Computed values

Calculations on TiHfAsSb [P3m1] (P3m1 chemical order, 12% hetero-pairs) with PBEsol yield an average DOS within approximately ±0.4 eV of the Fermi level of 0.554 states/eV per atom and an energy relative to the P63mc ordering of -64.83 meV per atom. Calculations on CClN [I4mm] with rVV10 yield a CBM effective mass of 0.89 m₀. With LDA, we obtain for Pb4TiZr4Sc [P4/m] a volume per atom of 23 Å3/atom. Calculations on C18H10O4 [P-1] with PBEsol (remark: doubtful) yield a CBM effective mass of 1.48 m₀. With PBEsol, we obtain for VFeP2O8F2 [P-1] a net magnetization of 0.4 μB per atom. Calculations on Ti4P5 [I4/m] with PET-OMAD-S (machine-learned potential) yield a lowest Γ-point phonon frequency excluding acoustic modes (imaginary reported as negative) of 121.8 cm⁻¹. With PBEsol, we obtain for SnCsPBr6 [P312] a B0 of 12 GPa. Calculations on InNi2Co2U [Imm2] with r²SCAN yield a volume per atom of 14 Å3/atom. With r²SCAN, we obtain for CdGeO3 [R3c] (on the lattice of ZnGeO3) a median optical excitation energy of 11.09 eV. With r²SCAN, we obtain for ZnBeSe2 [Pmc21] a volume per atom of 20 Å3/atom. With MACE-MPA-0 (machine-learned potential), we obtain for TiTaPt2AlCu3 [Pmm2] a volume per atom of 15 Å3/atom. With r²SCAN, we obtain for W5Mo5Nb2 [P2/c] a volume per atom of 16 Å3/atom. With PBEsol, we obtain for HfLa2MgO6 [R3] (in the unit cell of MgY2HfO6) a median optical excitation energy of 8.424 eV. Calculations on Ge7Si4C3 [R3m] with r²SCAN yield an average DOS within approximately ±0.4 eV of the Fermi level of 0.077 states/eV per atom. With PET-OMAD-S (machine-learned potential), we obtain for Sn2Ta2S6TeSe [Cm] a volume per atom of 24 Å3/atom. Calculations on Pt3SnS8 [C2/m] with r2SCAN+D3(BJ) yield a volume per atom of 20 Å3/atom. Calculations on manganese mononitride [I4/mmm] (under biaxial strain of +1% in the (001) plane) with HSE12 yield a maximum local spin moment of 3.634 Bohr magnetons. Experimentally, unstrained MnN (theta-MnN, tetragonally distorted NaCl type, I4/mmm) has an ordered moment of 3.3 μB (for Mn, 300 K, neutron powder diffraction). With MACE-MPA-0 (machine-learned potential), we obtain for CrZr8 [I4/mmm] (remark: without LO-TO splitting) a top zone-centre optical mode of 136 cm⁻¹. With PBEsol, we obtain for HgTa3 [Pm-3n] a volume per atom of 18 Å3/atom. With RS-DDH, we obtain for BiScPb2O6 [Fm-3m] (in the unit cell of Ba2ScBiO6) a calculated Eg^dir of 3.361 eV. With SOGGA11, we obtain for magnesium boron nitride [P4/mmm] (under biaxial strain of +1.5% in the (100) plane) a volume per atom of 11 Å3/atom. Measurements on unstrained Mg3BN3 (P63/mmc) find a volume of 12.46 Å³/atom (diffraction). With r²SCAN, we obtain for SnBa [Cmcm] (remark: doubtful) an average DOS within approximately ±0.2 eV of the Fermi level of 0.359 states/eV per atom. Calculations on Sn2PbMgTe4 [Imma] (Imma chemical order, 62% hetero-pairs) with PET-OMAD-S (machine-learned potential) yield an E_f of -0.4 eV atom⁻¹. Calculations on InBa4 [I4/m] with PBEsol (remark: without LO-TO splitting) yield a top zone-centre optical mode of 94 cm⁻¹.